Simulation summary

Cd2BiTaO6 in R-3, -1% biaxial strain in the (0001) plane by PBE (remark: doubtful) -> hole effective mass mh* harmonically averaged over directions 0.703 m₀
TaAg2SbO6 in R-3, no. 148, +5.4% shear strain between [1-100] and [0001] by LAK (remark: doubtful) -> hole effective mass mh* harmonically averaged over directions 2.529 m₀
BaK2GeO4 in C2, no. 5, on the lattice of K2PbGeO4 by LAK -> hole effective mass mh* harmonically averaged over directions 2.080 m₀
ordered In0.5Ga0.5S in P-6m2, no. 187 by WC -> hole effective mass mh* harmonically averaged over directions 0.308 m₀
SnAg3P7 in P21/m, no. 11, +2% biaxial strain in the (001) plane by r2SCAN -> hole effective mass mh* harmonically averaged over directions 0.619 m₀, E_strained − E_unstrained 7.477 meV/atom, direction-averaged in-plane stress σip (positive for tension) 2.926 GPa
Na4SeSO8 in F222, no. 22, -2.4% uniaxial strain along [100] by PBEsol (remark: doubtful) -> hole effective mass mh* harmonically averaged over directions 4.723 m₀
InS (indium(II) sulfide), atomically thin sheet, +2.4% uniaxial strain along a shortest lattice vector, other dimensions held by AM05 (remark: doubtful) -> hole effective mass mh* harmonically averaged over directions 3.421 m₀
AgLiCl2 in R-3m, no. 166 by PBEsol -> hole effective mass mh* harmonically averaged over directions 0.964 m₀
24R-SiC in R3m, -1% biaxial strain in the (0001) plane by GFN1-xTB (tight binding) -> hole effective mass mh* harmonically averaged over directions 1.059 m₀; vs experimental value: unstrained SiC (4H, P63mc): hole mass = 1 m_e (density-of-states)
Lu2SiO5 in P21/c by PBE -> hole effective mass mh* harmonically averaged over directions 2.148 m₀
cubic caesium lead bromide in Pm-3m, no. 221, +1.5% biaxial strain in the (001) plane, other dimensions held by LDA -> hole effective mass mh* harmonically averaged over directions 0.122 m₀, direction-averaged in-plane stress σip (positive for tension) 0.939 GPa; vs experimental value: unstrained CsPbBr3 (Pnma): hole mass = 0.26 m_e (angle-resolved photoelectron spectroscopy)
ordered K0.5Na0.5Cl in P-3m1, no. 164 by rev-vdW-DF2 -> hole effective mass mh* harmonically averaged over directions 1.399 m₀
GaInZn3O6 in R3m, no. 160, +3% uniaxial strain along [0001] by PBE (remark: doubtful: the differences between the cells may be largely numerical noise or rounding) -> hole effective mass mh* harmonically averaged over directions 0.874 m₀
orthorhombic caesium tin bromide by r2SCAN -> hole effective mass mh* harmonically averaged over directions 1.293 m₀
Al2O3 (aluminum(III) oxide) in R3m, no. 160, -2% biaxial strain in the (0001) plane by PBE -> hole effective mass mh* harmonically averaged over directions 0.788 m₀, E_strained − E_unstrained 13.45 meV/atom, direction-averaged in-plane stress σip (positive for tension) -11.92 GPa
Ga3P2As in Imm2, no. 44 by r2SCAN -> hole effective mass mh* harmonically averaged over directions 0.193 m₀
Nb2O5 in Cmmm by PBE -> hole effective mass mh* harmonically averaged over directions 2.134 m₀
ordered Mg0.2Zn0.8S in R3m, no. 160 by PBE -> hole effective mass mh* harmonically averaged over directions 0.449 m₀
WCu2S2Se2, atomically thin sheet by LDA -> hole effective mass mh* harmonically averaged over directions 0.500 m₀
LiNbO3 (lithium metaniobate) in C2/m, no. 12 by r2SCAN+rVV10 (remark: doubtful) -> hole effective mass mh* harmonically averaged over directions 1.468 m₀
cubic SrZrO3 in Pm-3m, +1% biaxial strain in the (111) plane by TPSS -> hole effective mass mh* harmonically averaged over directions 1.262 m₀
TaPb2AlO6 in Pmm2, no. 25, on the lattice of ScPb2TaO6 by r2SCAN (remark: doubtful) -> hole effective mass mh* harmonically averaged over directions 0.733 m₀
TiSiC2 in P3m1, +3% biaxial strain in the (0001) plane, other dimensions held by optB88-vdW (remark: doubtful) -> hole effective mass mh* harmonically averaged over directions 1.482 m₀
GaInCdSe4 in I-4, no. 82, -4.5% biaxial strain in the (110) plane by r2SCAN -> hole effective mass mh* harmonically averaged over directions 0.294 m₀, E_strained − E_unstrained 28.48 meV/atom, direction-averaged in-plane stress σip (positive for tension) -3.747 GPa
BiLiCs2Cl6 in P4/mmm, no. 123 by PBE+D3(BJ) (remark: doubtful) -> hole effective mass mh* harmonically averaged over directions 2.145 m₀
Ge2BiSb3S8 in R3m, no. 160 by rev-vdW-DF2 (remark: doubtful: the gap is so narrow that the bands may be inverted) -> hole effective mass mh* harmonically averaged over directions 0.398 m₀
PdBr2 (palladous bromide) in C2/c, no. 15, +1.2% shear strain between [001] and [010] by PBE+D3(BJ) -> hole effective mass mh* harmonically averaged over directions 1.626 m₀, E_strained − E_unstrained 0.053 meV/atom, shear stress τ 0.053 GPa
Ge2SSe in Pmn21, -1.5% biaxial strain in the (010) plane, other dimensions held by rev-vdW-DF2 -> hole effective mass mh* harmonically averaged over directions 0.251 m₀
CuK5Sb2 in R-3m, no. 166, +2.4% biaxial strain in the (0001) plane by LDA (remark: doubtful) -> hole effective mass mh* harmonically averaged over directions 0.987 m₀
B2AlP2Sb in P3m1, no. 156 by PBEsol+SOC -> hole effective mass mh* harmonically averaged over directions 0.282 m₀
high quartz (silicon(IV) oxide) by PBE (remark: doubtful) -> hole effective mass mh* harmonically averaged over directions 2.696 m₀
HfLi8O6 in R-3, no. 148, +1% biaxial strain in the (0001) plane by GLLB-SC -> hole effective mass mh* harmonically averaged over directions 1.934 m₀